Calculations on a 2D slab of F8 Ge2 Zr1 (space group C2/m, monoclinic) (3L) with r2SCAN+rVV10 yield a valence band maximum below the vacuum level of 7.34 eV.

With HSE12s, we obtain for Na1 Rh1 S2(11-20) surface (space group P-3m1, trigonal) (thickness t = 7.2 Å) a valence band maximum below the vacuum level of 5.41 eV.

Calculations on a neutral Br vacancy (next to 1 Ca and 2 Pb) in a sheet of Br6 Ca2 Pb1 (27 atoms/cell) with LDA (remark: doubtful) yield a valence band maximum below the vacuum level of 5.02 eV.

With HSE06, we obtain for F6 Fe1 Fr3(110) surface (space group Fm-3m, cubic) (thickness t = 10.1 Å) a valence band maximum below the vacuum level of 6.96 eV.

Calculations on a 2D slab of Cl1 I2 In1 Pb1 (space group Cmcm, orthorhombic) (2L) with SOGGA yield a valence band maximum below the vacuum level of 5.34 eV.

With PBEsol, we obtain for Ga1 In3 P2 Sb2(11-20) surface (space group R3m, rhombohedral) (thickness t = 6.5 Å) a valence band maximum below the vacuum level of 4.94 eV.

With r2SCAN, we obtain for Mg5 S1 Se4(010) surface (space group Immm, orthorhombic) (thickness t = 10.8 Å) a valence band maximum below the vacuum level of 5.47 eV.

Calculations on the (11-20) surface of SrZnSi (space group P63/mmc) (8.5 Å film) with TASK yield a valence band maximum below the vacuum level of 3.35 eV.

Calculations on C1 S1 Sc2(11-20) surface (space group P6₃/mmc, hexagonal) (thickness t = 3.4 Å) with r2SCAN yield a valence band maximum below the vacuum level of 4.36 eV.

With r2SCAN+D3(BJ), we obtain for a 2D slab of scandium tantalate (space group P2/m, monoclinic) (number of layers: 1) a valence band maximum below the vacuum level of 8.35 eV.

With HSE06, we obtain for Cl6 Cr1 Cs1 V1(11-20) surface (space group P312, trigonal) (thickness t = 6.2 Å) a valence band maximum below the vacuum level of 6.70 eV.

Calculations on the (10-10) surface of MgCd3Zn2S6 (space group P31m) (17.9 Å film) with r2SCAN+D4 yield a valence band maximum below the vacuum level of 6.35 eV.

Calculations on a 2D slab of zirconium diselenide (space group P6₃mc, hexagonal) (4L) with HSE12 (remark: doubtful) yield a valence band maximum below the vacuum level of 6.36 eV. When ZrSe2 (P-3m1) is measured, the ionisation energy is 6.12 eV (single crystal, (001) face, photoemission).

With PBEsol, we obtain for Ag2 Ge1 S1 Se2(010) surface (space group Cmc2₁, orthorhombic) (thickness t = 7.1 Å) a valence band maximum below the vacuum level of 5.45 eV.

Calculations on a 2D slab of Bi4 S2 Sb2 Te7 with r2SCAN+D3(BJ)-ATM (remark: doubtful) yield a valence band maximum below the vacuum level of 5.57 eV.

Calculations on In1 Ir2 O6(11-20) surface (space group P-31m, trigonal) (thickness t = 5.1 Å) with HSE06 yield a valence band maximum below the vacuum level of 6.16 eV.

Calculations on the (100) surface of Ca2Pd2Bi (space group C2/c) (9.7 Å film) with r2SCAN yield a valence band maximum below the vacuum level of 2.88 eV.

Calculations on Ge1 Si1 Sn2(010) surface (space group Pm, monoclinic) (H-terminated 10.6 Å slab) with HSE06 yield a valence band maximum below the vacuum level of 4.87 eV.

With PBEsol, we obtain for Au1 P1 Sr1(001) surface (space group P2₁3, cubic) (thickness t = 13.1 Å) a valence band maximum below the vacuum level of 3.70 eV.

With r2SCAN, we obtain for Br6 Na3 V1(100) surface (space group C2, monoclinic) (thickness t = 10.1 Å) (remark: doubtful: the cells may differ in a second way, such as a distortion that only some of them made, so their differences needn't come from the stated change) a valence band maximum below the vacuum level of 6.04 eV.

With HSEsol, we obtain for Cl6 Cs1 I1(11-20) surface (space group R-3m, rhombohedral) (thickness t = 15.0 Å) a valence band maximum below the vacuum level of 7.73 eV.

With r2SCAN, we obtain for the (100) surface of Eu2CN2Cl2 (space group C2/m) (9.4 Å film) a valence band maximum below the vacuum level of 1.75 eV.

With WC, we obtain for a 2D slab of Ge4 S1 Se3 a valence band maximum below the vacuum level of 4.34 eV.

With PBEsol, we obtain for the (110) surface of GdPdBi (space group F-43m) (4.7 Å film) a valence band maximum below the vacuum level of 3.58 eV.

Calculations on Pb2 S3 Sn1(100) surface (space group Immm, orthorhombic) (thickness t = 4.1 Å) with LDA yield a valence band maximum below the vacuum level of 4.85 eV.

Calculations on Mg1 Na2 Se4 Sn1(100) surface (space group I-4, tetragonal) (thickness t = 10.3 Å) with mTASK yield a valence band maximum below the vacuum level of 6.24 eV.

Calculations on Br4 I1 Tl5(110) surface (space group I4/mmm, tetragonal) (thickness t = 10.0 Å) with PBEsol yield a valence band maximum below the vacuum level of 5.13 eV.

With r2SCAN+rVV10, we obtain for the (010) surface of Ge2Si2C (space group Cm) (3.6 Å film) a valence band maximum below the vacuum level of 5.03 eV.

Calculations on a 2D slab of Cd1 S3 Sn2 (space group Imm2, orthorhombic) (2L) with rVV10 yield a valence band maximum below the vacuum level of 4.53 eV.

With EV93, we obtain for Cd1 In1 P1 Se1(11-20) surface (space group R3m, rhombohedral) (thickness t = 10.5 Å) a valence band maximum below the vacuum level of 5.18 eV.

With PBEsol, we obtain for Ge1 O4 Si1(010) surface (space group Cmmm, orthorhombic) (thickness t = 6.1 Å) a valence band maximum below the vacuum level of 8.00 eV.

Calculations on C1 K1 N1 Se1(010) surface (space group P2₁/c, monoclinic) (thickness t = 11.2 Å) with HSE12 yield a valence band maximum below the vacuum level of 6.27 eV.